{"compound": "SrPu(PO4)2", "space_group": "C2/m, #12", "method": "r²SCAN", "formation energy [eV per atom]": -2.98}
{"compound": "C14H12ClIN2O3", "space_group": "P-1", "method": "r2SCAN+rVV10", "formation energy [eV per atom]": -0.23}
{"compound": "NaBi(CO3)2", "space_group": "C2/c, #15", "method": "r²SCAN", "formation energy [eV per atom]": -1.58}
{"compound": "Na2CdOTe", "space_group": "P4/mmm, #123", "method": "r²SCAN", "formation energy [eV per atom]": -1.14}
{"compound": "Rb2MgThSe4", "space_group": "P2/m, #10", "method": "r2SCAN+rVV10", "formation energy [eV per atom]": -1.70}
{"compound": "Cs2Be2F7", "space_group": "C2/m", "method": "r²SCAN", "formation energy [eV per atom]": -3.02}
{"compound": "MgRu2As2", "space_group": "I4/mmm, #139", "method": "r²SCAN", "formation energy [eV per atom]": -0.35}
{"compound": "YPd7Sb2", "space_group": "I4/mmm, #139", "method": "r²SCAN", "formation energy [eV per atom]": -0.60}
{"compound": "NaH5P2O6", "space_group": "Cc, #9", "method": "r²SCAN", "formation energy [eV per atom]": -1.56}
{"compound": "CuGaZrSe3", "space_group": "Cmcm", "method": "r²SCAN", "formation energy [eV per atom]": -0.88}
{"compound": "AmAgZnP2", "space_group": "P3m1, #156", "method": "r²SCAN", "formation energy [eV per atom]": -0.67}
{"compound": "RbBiCuCl6", "space_group": "C2, #5", "method": "r2SCAN+U+rVV10", "formation energy [eV per atom]": -1.25}
{"compound": "Pd3In", "space_group": "Pmmn, #59", "method": "r²SCAN", "formation energy [eV per atom]": -0.49, "experimental value": "Pd3In (I4/mmm): formation enthalpy -212.6 kJ/mol (powder, 320 K, liquid-tin solution calorimetry)"}
{"compound": "KPbCuBr5", "space_group": "C2/c", "method": "r2SCAN+U+rVV10", "formation energy [eV per atom]": -0.99}
{"compound": "Sc8PtZn2", "space_group": "C2/m", "method": "r²SCAN", "formation energy [eV per atom]": -0.39}
{"compound": "Mg2NiIn2", "space_group": "Ibam, #72", "method": "r²SCAN", "formation energy [eV per atom]": -0.13}
{"compound": "Y2AgAl", "space_group": "Pmma, #51", "method": "r²SCAN", "formation energy [eV per atom]": -0.39}
{"compound": "DyGa3", "space_group": "P63/mmc", "method": "r²SCAN", "formation energy [eV per atom]": -0.58}
{"compound": "Na3NbSe4", "space_group": "P-43m", "method": "r2SCAN+rVV10", "formation energy [eV per atom]": -1.05}
{"compound": "Hf2FeCoRh2Al2", "space_group": "P-4m2, #115", "method": "r²SCAN", "formation energy [eV per atom]": -0.75}
{"compound": "Mo5Mn5Si6", "space_group": "Amm2, #38", "method": "r²SCAN", "formation energy [eV per atom]": -0.40}
{"compound": "Y8P3NSe3", "space_group": "R-3m", "method": "r²SCAN", "formation energy [eV per atom]": -1.80}
{"compound": "Rb3PrSm2Se6", "space_group": "C2/m, #12", "method": "r2SCAN+rVV10", "formation energy [eV per atom]": -2.03}
{"compound": "W2MoSe4S2", "space_group": "P3m1, #156", "method": "r2SCAN+rVV10", "formation energy [eV per atom]": -0.72}